First-principles data

Q: What does vdW-DF2 give for Heusler SnMnNi₂ in Fm3̄m?
A: The net magnetization is 1.0 Bohr magnetons per atom.
As measured, it has a saturation moment per atom of 1 μB (L2_1 Heusler, 3 K, SQUID M(H) extrapolated from 7 T).

Task: estimate the PBE0 result for hcp Y in P6₃/mmc.
Answer: net magnetization 0.7 Bohr magnetons per atom

Q: What does r2SCAN0 give for spinel Rh₂CuS₄?
A: The net magnetization is 0.0 Bohr magnetons per atom.

Q: What does r2SCAN+D3 give for orthorhombic Cr₃C₂ (remark: in its own antiferromagnetic order)?
A: The net magnetization is 0.0 Bohr magnetons per atom.

Task: estimate the B3LYP result for Ta₂NiBa₃O₉ in P3̄m1 (remark: in its own antiferromagnetic order).
Answer: net magnetization 0.0 Bohr magnetons per atom

Task: estimate the r2SCAN result for tetragonal U₃Si.
Answer: net magnetization 0.4 Bohr magnetons per atom

Q: What does PBE0 give for LiCa3OsO6 in R-3c (remark: in its own antiferromagnetic order)?
A: The net magnetization is 0.0 Bohr magnetons per atom.

Q: What does r2SCAN+D3 give for Na2Ti2Sb2O in I4/mmm (remark: in its own antiferromagnetic order)?
A: The net magnetization is 0.0 Bohr magnetons per atom.